{"formula": "Ca2Au2AsSb", "sg": "P3m1", "xc": "optB88-vdW", "E_form [eV per atom]": -0.84}
{"formula": "PdNi2Ga", "sg": "No. 123", "xc": "r2SCAN meta-GGA", "E_form [eV per atom]": -0.30}
{"formula": "HfZr2Ti3Nb3Pd3", "sg": "Cmm2", "xc": "PET-OMat-S (machine-learned potential)", "E_form [eV per atom]": -0.33}
{"formula": "BaBi2Al2O7", "sg": "No. 155", "xc": "MACE-MPA-0 (machine-learned potential)", "E_form [eV per atom]": -2.38}
{"formula": "YBiS3", "sg": "No. 11", "xc": "r2SCAN meta-GGA", "E_form [eV per atom]": -1.40}
{"formula": "Be2HgZnTe4", "sg": "No. 8", "xc": "r2SCAN meta-GGA", "E_form [eV per atom]": -0.36}
{"formula": "Co7Al2", "sg": "No. 164", "xc": "PET-OMat-S (machine-learned potential)", "E_form [eV per atom]": -0.18}
{"formula": "HfNbNi", "sg": "No. 46", "xc": "SCAN", "remark": "doubtful: it includes the strain energy of another functional's geometry", "E_form [eV per atom]": -0.30}
{"formula": "ZrTaNbRu3", "sg": "P4mm", "xc": "MACE-MPA-0 (machine-learned potential)", "E_form [eV per atom]": -0.38}
{"formula": "V2MoIr", "sg": "No. 225", "xc": "r²SCAN+SOC", "E_form [eV per atom]": -0.41}
{"formula": "NbNi3", "sg": "No. 221", "xc": "SCAN", "remark": "doubtful: it includes the strain energy of another functional's geometry", "E_form [eV per atom]": -0.12, "experiment": "NbNi3 (Pmmn): formation enthalpy -127.2 kJ/mol (powder, calorimetry)"}
{"formula": "HfMoTi2N4", "sg": "No. 47", "xc": "DFT (PBEsol)", "E_form [eV per atom]": -1.49}
{"formula": "Cd4Mg2STe5", "sg": "No. 156", "xc": "PET-OMAD-S (machine-learned potential)", "E_form [eV per atom]": -0.58}
{"formula": "CuPSe", "sg": "No. 62", "xc": "PET-MAD-S 1.6 (machine-learned potential)", "E_form [eV per atom]": -0.20}
{"formula": "Ga2B2As3Sb", "sg": "No. 160", "xc": "DFT (PBEsol)", "E_form [eV per atom]": 0.05}
{"formula": "Cu3AlGa2S6", "sg": "No. 12", "xc": "PET-OMAD-S (machine-learned potential)", "E_form [eV per atom]": -0.50}